Calculated properties

## tantalum molybdenum selenide (TaMo3Se8) [P-6m2], (0001) in-plane biaxial strain of +0.8%
GFN1-xTB (tight binding) results
computed energy band gap: 0.0 eV

## SnSi2C3 [P3m1], -1% biaxial strain in the (0001) plane
PBEsol0 results
computed energy band gap: 1.7 eV

## rock-salt CaO [Fm-3m], at 6 GPa
TPSS results
computed energy band gap: 3.7 eV
measured: CaO (Fm-3m) at ambient pressure: band gap 6.9 eV (direct, from optical data)

## Mg2SSe [P3m1]
LDA+U results
computed energy band gap: 2.8 eV

## HfSiC2 [P6_3mc]
HSE06@PBE results
computed energy band gap: 1.9 eV

## ordered Ga0.875Al0.125As [P3m1]
r²SCAN results
computed energy band gap: 1.1 eV

## calcium cadmium fluoride (Ca3CdF8) [Pm-3m]
HSE06@PBE results
computed energy band gap: 7.0 eV

## Bi2ScAlO6 [P4/mmm]
GGA-PBEsol results
computed energy band gap: 0.9 eV

## HfMo2N3 [C2/m], +2.4% biaxial strain in the (010) plane, other dimensions held
GGA-PBEsol results
computed energy band gap: 0.0 eV

## Hf4SSe7 [P3m1], +2% biaxial strain in the (0001) plane, other dimensions held
DFT-LDA results
computed energy band gap: 0.3 eV

## Ru-Fe-V compound Ru2FeV [Fm-3m], lattice fixed to that of Ru2FeSn
revPBE results
computed energy band gap: 0.0 eV

## potassium palladium chloride (K2PdCl4) [P4/mmm], (100) in-plane biaxial strain of +3.6%
HSE results
computed energy band gap: 2.8 eV
measured: unstrained K2PdCl4 (P4/mmm): optical gap 1.83 eV (single crystal, 8 K, optical absorption)